Calculated properties

formula, symmetry, system, functional, mean atomic volume [Å3/atom], measured
TiMo3S2Se6, P3m1, "biaxial ε∥ = -1.5%, (0001) plane", rVV10, 20.4, -
Mg6SSe5, C2/m, -, r2SCAN, 20.0, -
SrZnO2 (strontium zincate), R-3m, "biaxial ε∥ = +2%, (10-10) plane", PBEsol, 18.8, unstrained SrZnO2 (Pnma): volume 13.90 Å³/atom (diffraction)
KZnSb, P63/mmc, -, LDA, 28.7, volume 31.24 Å³/atom (diffraction)
InLaYAl, F-43m, -, r2SCAN-L, 27.0, -
YZn3, Pm-3m, -, HSE06, 19.7, YZn3 (Pnma): volume 18.62 Å³/atom (diffraction)
LuScTi4Co6, I4/mmm, at 5 GPa, MACE-MPA-0 (machine-learned potential), 13.7, -
TaNbCo3Cu, R3m, -1.5% biaxial strain in the (0001) plane, HSE06, 12.4, -